Calculated properties

## SnSeS (space group Imma)
DFT (LDA) results
remark: doubtful: it includes the strain energy of another functional's geometry
energy of mixing from SnS2 and SnSe2 in the Fd-3m structure: 2.335 meV/atom

## carbon (space group Fd-3m)
MACE-MPA-0+D3(BJ) (machine-learned potential) results
volume: 5.6 Å³ per atom
measured: volume = 5.67 Å³/atom (diffraction)

## monoclinic CuF2 (space group P21/c), (010) surface, 11.6 Å film
r2SCAN+D3(BJ) results
density of states within about 0.2 eV of the Fermi level: 0.682 states/eV per atom

## yttrium monosulphide (space group Immm)
DFT-PBEsol results
volume: 20.3 Å³ per atom
measured: YS (Fm-3m): volume = 20.65 Å³/atom (diffraction)

## Hf2ZrSnSe4Te3S, ultrathin sheet
DFT-PBEsol results
remark: doubtful: the cell and its end members may not have kept one structure
energy of mixing from Hf2Zr2Se4Te3S and Hf2Sn2Se4Te3S as such sheets: 8.018 meV/atom

## BiSb3Se4Te2 (space group Pm)
r2SCAN+D3(BJ) results
mean electron mass: 0.13 electron masses

## zinc-blende GaAs (space group F-43m)
PBE+D3(BJ) results
volume: 23.2 Å³ per atom
measured: volume = 22.59 Å³/atom (diffraction)

## D022 vanadium trialuminide
WC results
density of states within about 0.2 eV of the Fermi level: 0.250 states/eV per atom
mean Fermi velocity: 2.000 10⁵ m/s

## Cu2Al3 (space group Immm), (001) surface, 20.8 Å film
DFT-PBE results
density of states within about 0.2 eV of the Fermi level: 0.310 states/eV per atom

## Cd2AsBr (space group R3m)
PET-OMat-S+D3(BJ) (machine-learned potential) results
elastic constant C44: 3.63 GPa
Poisson's ratio (Hill average): 0.366

## BeZn2S2Se (space group P3m1), (11-20) surface, 7.5 Å film
DFT-PBEsol results
ionization potential: 5.94 eV

## MoSSe (space group P-3m1), ultrathin sheet, 3 layers
PBE+D3(BJ) results
remark: doubtful
electron affinity: 3.85 eV